{"formula": "BaClBr(100)", "sg": "P4/nmm", "case": "9.9 Å thick layer", "xc": "rev-vdW-DF2", "ionisation energy [eV]": 6.90}
{"formula": "LaSiGeTaO₈(100)", "sg": "I4̄m2", "case": "6.9 Å thick layer", "xc": "PBE", "ionisation energy [eV]": 7.02}
{"formula": "SnPtSe₄", "sg": "C2/m", "case": "atomically thin sheet, 2-layer stack", "xc": "rev-vdW-DF2", "ionisation energy [eV]": 5.55}
{"formula": "ordered WS₁.₅Se₀.₅", "sg": "Pm", "case": "atomically thin sheet, 1-layer slab", "xc": "PBE+D3(BJ)", "remark": "doubtful", "ionisation energy [eV]": 5.28}
{"formula": "In₂AlP₂As(112̄0)", "sg": "P3m1", "case": "4.2 Å thick layer", "xc": "PW91", "ionisation energy [eV]": 5.45}
{"formula": "Sb₂Se₂Te", "case": "neutral Se(Te) in a sheet, 35-site supercell", "xc": "HSE06", "remark": "doubtful", "ionisation energy [eV]": 5.26}
{"formula": "HfS2", "case": "Cl substituting for S in a sheet, 1 in 24", "xc": "HSE06", "remark": "doubtful", "ionisation energy [eV]": 4.93}
{"formula": "GaAlNAs", "sg": "P3m1", "case": "(11-20) surface, 10.6 Å film", "xc": "PBEsol", "ionisation energy [eV]": 4.48}
{"formula": "antimony sulfide (Sb₂S₃)", "sg": "C2/m", "case": "atomically thin sheet, 1-layer slab", "xc": "r2SCAN+rVV10", "ionisation energy [eV]": 6.30}
{"formula": "TlBiSe2", "sg": "R-3m", "case": "(11-20) surface, 4.3 Å film", "xc": "PBE", "ionisation energy [eV]": 4.91}
{"formula": "rock-salt LiCl", "sg": "Fm-3m", "case": "(110) surface, 14.3 Å film", "xc": "PBEsol", "ionisation energy [eV]": 6.69}
{"formula": "ordered Sc₀.₅Al₀.₅N(112̄0)", "sg": "P3m1", "case": "10.0 Å thick layer", "xc": "PBE", "ionisation energy [eV]": 4.03}
{"formula": "W₂MoS₄Se₂", "sg": "Cm", "case": "atomically thin sheet, 2-layer stack", "xc": "HSE06@PBE", "remark": "doubtful", "ionisation energy [eV]": 5.29}
{"formula": "zirconium dioxide (ZrO₂)", "case": "(100) slab, roughly 9 Å in thickness, outermost Zr sites occupied by Ti", "xc": "WC", "ionisation energy [eV]": 6.02}
{"formula": "Ge2Sb4SeTe7", "sg": "Cm", "case": "sheet, 1 layer", "xc": "LDA", "remark": "doubtful", "ionisation energy [eV]": 4.77}
{"formula": "4H-gallium(II) selenide", "case": "atomically thin sheet, 2-layer stack", "xc": "LDA", "ionisation energy [eV]": 5.47, "expt.": "GaSe (P-6m2): ionisation energy 5.4 eV (ultraviolet photoemission in ultrahigh vacuum)"}
{"formula": "Zn₃Pb₂SiCl₁₈", "case": "atomically thin sheet", "xc": "r2SCAN", "ionisation energy [eV]": 8.07}
{"formula": "ordered GaSe₀.₅S₀.₅", "case": "As(Se) in a sheet, 1/8 substitution", "xc": "HSE06", "ionisation energy [eV]": 6.26}
{"formula": "AlBN₂(112̄0)", "sg": "R3m", "case": "5.7 Å thick layer", "xc": "PBEsol", "ionisation energy [eV]": 5.33}
{"formula": "ordered W₀.₅Mo₀.₅O₂", "case": "Cr(Mo) in a sheet, 1/6 substitution", "xc": "r2SCAN", "remark": "doubtful", "ionisation energy [eV]": 6.81}
{"formula": "SnSi3", "sg": "R3m", "case": "(11-20) surface, 6.1 Å film, hydrogen-capped", "xc": "HSEsol", "ionisation energy [eV]": 5.25}
{"formula": "t-hafnia(100)", "case": "3.6 Å thick layer", "xc": "WC", "ionisation energy [eV]": 6.16}
{"formula": "ordered GaAs₀.₂₅Sb₀.₇₅(010)", "sg": "Cm", "case": "6.4 Å thick layer", "xc": "HSE06+D3(BJ)", "ionisation energy [eV]": 5.09}
{"formula": "SnSSe", "sg": "P6₃mc", "case": "atomically thin sheet, 1-layer slab", "xc": "PBEsol+D3", "remark": "doubtful", "ionisation energy [eV]": 6.24}
{"formula": "CdZnSe2", "sg": "R3m", "case": "(11-20) surface, 8.3 Å film", "xc": "HSE06@PBE", "ionisation energy [eV]": 6.32}
{"formula": "CaBiS₂F", "case": "atomically thin sheet", "xc": "WC", "ionisation energy [eV]": 5.19}
{"formula": "FePTe₃", "case": "atomically thin sheet", "xc": "PBE", "ionisation energy [eV]": 4.71}
{"formula": "GaAlWO₆(100)", "sg": "P4̄2₁m", "case": "9.2 Å thick layer", "xc": "PBEsol", "ionisation energy [eV]": 7.45}
{"formula": "ordered Mg₂Si₀.₅Ge₀.₅(101)", "sg": "P4/mmm", "case": "14.5 Å thick layer", "xc": "HSE03", "ionisation energy [eV]": 3.36}
{"formula": "strontiofluorite (strontium fluoride)", "case": "(111) facet, 13.2 Å thick layer", "xc": "HSE06@PBE", "ionisation energy [eV]": 9.50, "expt.": "SrF2 (Fm-3m): ionisation energy 10.96 eV (printed as work function, counted from valence band top)"}
{"formula": "Si₃GeSn₂(100)", "sg": "Imm2", "case": "6.2 Å slab, dangling bonds saturated with H", "xc": "revPBE", "ionisation energy [eV]": 4.56}
{"formula": "palladium thiophosphate (Pd₃P₂S₈)", "sg": "P3̄m1", "case": "atomically thin sheet, 2-layer stack", "xc": "LDA", "ionisation energy [eV]": 6.04}